DFT results

## CoInTaSe<sub>3</sub> (space group #11)
r2SCAN meta-GGA results
local magnetic moment on Co: 1.50 μB
local magnetic moment on Ta: -0.24 μB

## RbAg<sub>2</sub>ZnF<sub>8</sub> (space group #2)
r2SCAN meta-GGA results
local magnetic moment on Ag: 0.28 μB

## VNi<sub>5</sub> (space group #65)
r2SCAN meta-GGA results
local magnetic moment on V: -0.08 μB

## LaNi<sub>3</sub>Pt<sub>2</sub> (space group #191)
r2SCAN meta-GGA results
local magnetic moment on La: -0.06 μB
local magnetic moment on Ni: 0.65 μB
local magnetic moment on Pt: 0.14 μB

## MgNbFe<sub>4</sub> (space group #216)
r2SCAN meta-GGA results
local magnetic moment on Mg: -0.15 μB
local magnetic moment on Nb: -1.16 μB
local magnetic moment on Fe: 2.36 μB

## NiPd<sub>2</sub>Cu (space group #123)
r2SCAN meta-GGA results
local magnetic moment on Ni: 1.04 μB
local magnetic moment on Pd: 0.23 μB

## K<sub>2</sub>Ce<sub>2</sub>CrSe<sub>6</sub> (space group #12)
r2SCAN+rVV10 results
local magnetic moment on Ce: 0.61 μB
local magnetic moment on Cr: 2.96 μB

## Fe<sub>2</sub>Ni<sub>3</sub>Rh (space group #65)
r2SCAN meta-GGA results
local magnetic moment on Fe: 3.16 μB
local magnetic moment on Rh: 0.80 μB

## Ti<sub>4</sub>VIr<sub>3</sub> (space group #47)
r2SCAN meta-GGA results
local magnetic moment on V: 0.60 μB

## LaFeNi<sub>4</sub> (space group #187)
r2SCAN meta-GGA results
local magnetic moment on La: -0.11 μB
local magnetic moment on Fe: 2.97 μB
lab value: LaFeNi4 (alloy, P6/mmm): ordered moment = 2.11 μB (for Fe, 20 K, neutron powder diffraction)

## FeCo<sub>3</sub>Ni<sub>8</sub> (space group #162)
r2SCAN meta-GGA results
local magnetic moment on Fe: 3.10 μB

## MnP<sub>4</sub>O<sub>12</sub> (space group #14)
r2SCAN+U results
local magnetic moment on Mn: 2.54 μB

## ordered Zr<sub>0.5</sub>Ti<sub>0.5</sub>Cu (space group #123)
r2SCAN meta-GGA results
local magnetic moment on Zr: 0.50 μB
local magnetic moment on Ti: 0.52 μB
local magnetic moment on Cu: 0.09 μB

## Na<sub>3</sub>CeSn<sub>2</sub>S<sub>6</sub> (space group #12)
r2SCAN meta-GGA results
local magnetic moment on Ce: 0.40 μB
local magnetic moment on Sn: 0.04 μB

## V<sub>5</sub>CrMn<sub>4</sub> (space group #123)
r2SCAN meta-GGA results
local magnetic moment on Cr: 1.78 μB

## MnPd3Zn12 (space group P4/mmm)
r2SCAN meta-GGA results
local magnetic moment on Mn: 3.59 μB